MnRuP2 [Pmc21]; PBE; formation energy: -0.6 eV/atom
WTiN2 [P-3m1]; PBE; volume: 10 Å³/atom
(010)-oriented SnGeSTe surface [Cm], film 6.3 angstroms in thickness; PBE; electron affinity: 4.1 eV
NbO2 [C2/m], (001) surface, 12.6 Å film; PBEsol; work function: 2.8 eV
NaLaZr2O6 [Imm2], neutral Na-on-La antisite, 40-atom cell; r2SCAN; mean outward shift of the defect site's first shell of neighbours: 0.090 Å; largest shift of a host atom: 0.273 Å
(100)-oriented CoAsP surface [P21], film 5.2 angstroms in thickness; PET-OMat-S (machine-learned potential); surface energy: 0.8 J/m2
RhCo, (001) surface slab, ~8 Å thick ({10-11} of the parent hexagonal lattice), outermost Co replaced by Pt; LDA; density of states within about 0.2 eV of the Fermi level: 1.438 states/eV per atom; spin polarisation near the Fermi level: 0.07 %; largest spin moment on one atom: 1.709 μB
InGa3Se4 [Cm], ultrathin sheet, 2 ML; LDA; calculated smallest direct gap: 1.171 eV
3R-NbS2 [R3m], ultrathin sheet, 3 ML; r2SCAN+D3(BJ); cleavage energy: 0.5 J/m2
L12 MnPt3 [Pm-3m], (111) surface, 6.8 Å film; LDA (VWN); net magnetic moment: 1.1 μB/atom
(11-20)-oriented MgGeN2 surface [P3m1], film 4.8 angstroms in thickness; PBEsol; electron affinity: 4.4 eV
Pt2SSe2Te [P3m1]; PBE+D3(BJ); density of states within about 0.2 eV of the Fermi level: 0.311 states/eV per atom
(10-11)-oriented Mn4Cu surface [R-3m], film 4.2 angstroms in thickness; r2SCAN (remark: doubtful); work function: 4.6 eV
InGaPAs [Pmm2], Sn substituting for In, under -1% of biaxial strain in the (001) plane ({001} on the underlying tetragonal axes), 1 in 8; PET-OMat-S (machine-learned potential); substitution energy: 0.5 eV
(100)-oriented YCu2 surface [Imma], film 8.5 angstroms in thickness; r2SCAN; density of states within about 0.2 eV of the Fermi level: 0.587 states/eV per atom
In3GaSe3S [Pm], sheet, 1 layer; r2SCAN+rVV10; formation energy: -0.6 eV/atom
In2AlAs2Sb [Imm2]; PBE; bulk modulus: 50 GPa
Sc2InCu3O6 [C2/m]; LDA (remark: doubtful); hole mass (harmonic mean over directions): 2.845 m_e
AlBN2, ultrathin sheet; LDA; electron affinity: 2.2 eV
YScN2 [C2/m], C at the N position (next to 2 Sc and 4 Y), with 6.25% carbon; PBEsol; lattice constant a: 10.96 Å; lattice constant b: 3.313 Å; lattice constant c: 5.758 Å; mean distance from the doped site to its 6 nearest neighbours: 2.382 Å; change in volume per atom: 0.643 %
α-Ti [P63/mmc], (0001) surface, 20.4 Å film; optB88-vdW; work function: 4.7 eV; vs lab value: work function = 4.6 eV ((0001) face)
LaPt2GeSi [P4/nmm], (100) surface, 6.5 Å film; PBEsol (remark: doubtful: it includes the strain energy of another functional's geometry); surface energy: 1.4 J/m2
Mn2RuPtP2 [Pmn21]; r2SCAN (remark: doubtful: it includes the strain energy of another functional's geometry); formation energy: -0.6 eV/atom
Cd2SSe [P-4m2], neutral Se antisite on the Cd site, 32-atom host supercell; r2SCAN+rVV10; calculated widest gap near the Fermi level: 1.045 eV; calculated gap between filled and empty levels: 1.045 eV